Computed values

Within r2SCAN+rVV10, a (0001)-oriented surface of ZnNiF₆ (space group P312) is found to have an ionization potential (semilocal DFT) of 9.86 eV and a semilocal EA of 7.84 eV.

Within r2SCAN+rVV10, the (100) surface of Mg2GeSe4 (space group I-4) is found to have an ionization potential (semilocal DFT) of 7.44 eV and a semilocal EA of 5.34 eV.

A (0 0 1)-oriented surface of thorium oxyselenide (space group P4/nmm) was studied in r2SCAN+rVV10, where its ionization potential (semilocal DFT) equals 6.21 eV and its semilocal EA equals 5.04 eV.

When GeS (Pnma) is measured, the electron affinity is 4.11 eV (photoemission ionisation energy minus band gap). When GeS (orthorhombic (GeS-type, Pnma)) is measured, the ionisation energy is 5.7 eV (photoemission). A (1 0 0)-oriented surface of α-germanium monosulfide was studied in r2SCAN+rVV10, where its ionization potential (semilocal DFT) equals 4.96 eV and its semilocal EA equals 3.67 eV.